DFT results

ordered GaP0.5Sb0.5 (No. 8) was studied in r2SCAN+SOC, where its calculated minimum direct energy gap equals 0.657 eV. Within HLE17, TeSbBr (No. 156) is found to have a calculated minimum direct energy gap of 1.271 eV. silver thiophosphate (Ag3PS4) (No. 215) (+0.5% biaxial strain in the (111) plane) was studied in hybrid DFT (HSE06), where its calculated minimum direct energy gap equals 1.966 eV, its E_strained − E_unstrained equals 0.229 meV atom⁻¹ and its avg. in-plane stress (+ = tension) equals 0.329 GPa. In the lab, unstrained Ag3PS4 (Pmn21) shows a band gap of 2.43 eV (powder, diffuse reflectance). Within hybrid DFT (HSE06), indium tantalate (InTaO4) (No. 65) (+2% uniaxial strain along [100]) is found to have a calculated minimum direct energy gap of 3.949 eV. Within DFT (r2SCAN), ordered Hg0.25Cd0.75Te (No. 25) is found to have a calculated minimum direct energy gap of 0.693 eV. When Hg0.25Cd0.75Te (alloy, F-43m) is measured, the optical gap is 1.15 eV (film, electrodeposited as x = 0.72, annealed at 300 C with Hg loss, optical absorption). BaGaSb (No. 156) was studied in hybrid DFT (HSE06), where its calculated minimum direct energy gap equals 0.869 eV. Within hybrid DFT (HSE06), CuAgZnGeS4 (No. 82) is found to have a calculated minimum direct energy gap of 1.608 eV. Mg2Cd2HgTe5 (No. 160) was studied in HSEsol+SOC, where its calculated minimum direct energy gap equals 0.994 eV and its hole effective mass mh* harmonically averaged over directions equals 0.178 m₀. Cd3SeTe2 (No. 25) was studied in DFT (PBEsol), where its calculated minimum direct energy gap equals 0.391 eV. Within rSCAN, Zn4S2SeTe (No. 121) is found to have a calculated minimum direct energy gap of 1.788 eV. Within GW (G₀W₀@r2SCAN), Cs4AuCuAs2 (No. 12) is found to have a calculated minimum direct energy gap of 1.801 eV. Within hybrid DFT (HSE06), CsRbMg3SiAs4 (No. 3) (+4.5% shear strain between [010] and [100]) is found to have a calculated minimum direct energy gap of 1.790 eV. K2Pd3Se4 (Fmmm) was studied in HISS, where its calculated minimum direct energy gap equals 2.187 eV and its hole effective mass mh* harmonically averaged over directions equals 0.976 m₀. Within MN15, ordered FeAl1.5Ga0.5 (No. 5) (-0.5% biaxial strain in the (001) plane) is found to have a calculated minimum direct energy gap of 2.725 eV. RbCaSbI6 (P312) (+0.75% biaxial strain in the (0001) plane) was studied in hybrid DFT (HSE06), where its calculated minimum direct energy gap equals 3.257 eV, its E_strained − E_unstrained equals 0.314 meV atom⁻¹ and its avg. in-plane stress (+ = tension) equals 0.138 GPa. Within optB88-vdW, CsHS (P21/m) (on the lattice of RbHS) is found to have a calculated minimum direct energy gap of 3.171 eV. Within hybrid DFT (HSE06), ordered AlAs0.25Sb0.75 (No. 156) is found to have a calculated minimum direct energy gap of 0.926 eV. Mg2HgZnTe4 (P3m1) was studied in DD-PBE0, where its calculated minimum direct energy gap equals 1.464 eV. Within PBEsol0, In5Al2As5P2 (R3m) is found to have a calculated minimum direct energy gap of 1.598 eV. Within DFT (LDA), magnesium indium oxide (MgIn2O4) (No. 160) is found to have a calculated minimum direct energy gap of 1.275 eV. strontium orthosilicate (Sr2SiO4) (No. 11) (at 4 GPa) was studied in DD-PBE0+SOC, where its calculated minimum direct energy gap equals 8.214 eV. Within DD-RSH-CAM, KLu2NbO6 (R3) is found to have a calculated minimum direct energy gap of 6.827 eV. TiSi2C3 (No. 156) (at 5 GPa) was studied in hybrid DFT (HSE06), where its calculated minimum direct energy gap equals 1.835 eV. Ag3PO4 (R3c) was studied in revTPSS, where its calculated minimum direct energy gap equals 0.700 eV. Within DFT (PBEsol), Mg2Zn3S4Te (No. 160) (-1.5% biaxial strain in the (0001) plane) (remark: doubtful: the gap is so narrow that the bands may be crossed or inverted) is found to have a calculated minimum direct energy gap of 0.024 eV. Within DD-PBE0, K2MgH3F (No. 71) (+1% biaxial strain in the (001) plane) is found to have a calculated minimum direct energy gap of 6.732 eV. Ag2GeMoN4 (I-4) was studied in hybrid DFT (HSE06), where its calculated minimum direct energy gap equals 1.900 eV. Mg3Cd2ZnSe6 (P3m1) was studied in HISS, where its calculated minimum direct energy gap equals 2.513 eV. Within DD-r2SCANH, Cs2TiSe3 (No. 63) (on the lattice of Cs2ZrSe3) is found to have a calculated minimum direct energy gap of 2.887 eV. La2PbSnO6 (No. 148) was studied in PBEsol+D3(BJ), where its calculated minimum direct energy gap equals 2.778 eV. In6WO12 (No. 148) (-2.4% uniaxial strain along [0001]) was studied in hybrid DFT (HSE06), where its calculated minimum direct energy gap equals 3.813 eV. 2H-copper aluminum oxide (-1.2% biaxial strain in the (11-20) plane) was studied in r2SCANh, where its calculated minimum direct energy gap equals 3.655 eV.